Simulation summary

Co7Fe6Ni10O40Si7 (space group Cm, no. 8); HSE06; calculated least direct gap: 2.28 eV
K3DyF6 (potassium dysprosium fluoride) (space group P3m1, no. 156); HSE06 (remark: 4f levels left out); calculated least direct gap: 6.97 eV; calculated band gap with spin-orbit coupling: 6.90 eV
BaYNiO4 (space group C2/m); r²SCAN+U; calculated least direct gap: 0.63 eV
InZr3N5 (indium zirconium nitride) (space group P-1, no. 2); r2SCAN; calculated least direct gap: 1.47 eV
ZnAl2Se4 (space group C2/m); r2SCAN; calculated least direct gap: 1.97 eV [observed: ZnAl2Se4 (I-4): band gap = 3.5 eV (single crystal, 298 K)]
SrZn2MoN4 (strontium zinc molybdenum nitride) (space group P2_13, no. 198); r2SCAN; calculated least direct gap: 2.78 eV
copper pyrophosphate (space group Cmcm, no. 63); HSE06; calculated least direct gap: 4.16 eV
RbCuHfS3 (rubidium copper hafnium sulfide) (space group Cmcm, no. 63); HSE06; calculated least direct gap: 1.67 eV; calculated band gap with spin-orbit coupling: 1.66 eV [observed: band gap = 1.7 eV (powder, diffuse reflectance)]
boron sulfide (space group Cm, no. 8); HSE06; calculated least direct gap: 3.50 eV
Na4CaCd3Zr2O10 (space group P1); HSE06; calculated least direct gap: 3.77 eV; density: 5.25 g/cm³; energy above competing phases: 25 meV/atom
Cs8AuTl5In6 intermetallic (space group R-3c, no. 167); r²SCAN+rVV10; calculated least direct gap: 0.66 eV
Zr3MoN5 (zirconium molybdenum nitride) (space group P2_1/m, no. 11); r2SCAN; calculated least direct gap: 0.19 eV